Calculations on monoclinic Mo₂NiP (C2/m) with DFT-r2SCAN yield a V/N of 13 Å^3/atom.
Measurements on ZnO (P63mc) find a volume of 11.80 Å³/atom (diffraction). Calculations on wurtzite zinc oxide (P6₃mc) with r2SCAN+U yield a V/N of 12 Å^3/atom.